Computed values

Stillinger-Weber (force field) gives Hg4SeTe3 (P3m1, trigonal) a B0 of 44 GPa.

PBE gives La2YAlO6 (Pm) a mass density of 4.720 g/cm^3, a mean distance to the closest neighbouring atom of 2.053 angstrom, an a-axis lattice constant of 5.894 angstrom, a lattice parameter b of 3.862 angstrom, a lattice constant c of 8.107 angstrom and an angle between the a and c axes of the conventional cell of 111.0 degrees.

PBEsol predicts that YPtSb (F-43m) has a computed Eg (direct) of 0.345 eV. In experiments on YPtSb (F-43m), the band gap is 0.16 eV (high-temperature resistivity).

PBE+D3(BJ) predicts that CuGaOSe (Pmm2, orthorhombic) (P = 2 GPa) has a density of electronic states g(E) within roughly 0.2 eV on either side of the Fermi level of 0.488 states/eV per atom.

PBE+D3(BJ) predicts that platinum disulfide (P-3m1, trigonal) (remark: without LO-TO splitting) has a highest phonon wavenumber at q = 0 (without LO–TO splitting) of 332 cm-1. As measured, PtS2 (P-3m1) has a highest zone-centre phonon of 343 cm⁻¹ (film, Raman).

PBEsol predicts that Si5CGe4 (Imm2) (+1% biaxial strain in the (001) plane) has an E_strain of 1.938 meV per atom and an average in-plane stress (tensile positive) of 1.626 GPa.

MACE-MPA-0+D3(BJ) (machine-learned potential) predicts that manganese selenide (I-4m2, tetragonal) (remark: doubtful) has a cell volume per atom of 25 Å³/atom. Experiment gives MnSe (P63mc) a volume of 24.70 Å³/atom (diffraction).

SevenNet-l3i5 (machine-learned potential) predicts that cupric oxide (P4_2/mmc, tetragonal) (ε_biax = -2.4% in the (001) plane) has an E_strain of 7.184 meV per atom and an average in-plane stress (tensile positive) of -4.362 GPa.

PBEsol gives WNbO4 (Cmmm, orthorhombic) (remark: doubtful: it includes the strain energy of another functional's geometry) a formation energy per atom of -2.3 eV/atom.

PBEsol gives NiCuAl2 (P4/mmm, tetragonal) (ε_biax = -2% in the (001) plane) a density of electronic states g(E) within roughly 0.2 eV on either side of the Fermi level of 0.222 states/eV per atom and a Fermi-surface average of vF of 8.907 10⁵ m/s.

optB88-vdW predicts that Ti2Ta2NbVC6 (Amm2) (-4.5% uniaxial strain along [001], other dimensions held) has a density of electronic states g(E) within roughly 0.4 eV on either side of the Fermi level of 0.384 states/eV per atom.

HSE06@PBE gives Zn4GeSiO8 (I-4, tetragonal) (+0.75% [001] uniaxial strain) a computed Eg of 4.3 eV.

rev-vdW-DF2 gives WMo3O12 (Pm, monoclinic) (ε_biax = -0.75% in the (001) plane) a computed Eg (direct) of 2.124 eV.

PBE predicts that H4MnO2BrCl (Cm) (+0.5% uniaxial strain along [010]) has a cell volume per atom of 15 Å³/atom.

PBEsol predicts that a two-dimensional crystal of InGaSe2 (uniaxial Δa/a0 = -1%, with a the shortest lattice vector) has a computed Eg of 1.6 eV.

PBEsol predicts that Ga3AlN4 (Cm) has an a-axis lattice constant of 11.65 angstrom, a lattice parameter b of 3.165 angstrom, a lattice constant c of 5.478 angstrom, a mass density of 5.441 g/cm^3, a mean distance to the closest neighbouring atom of 1.920 angstrom and an angle between the a and c axes of the conventional cell of 118.0 degrees.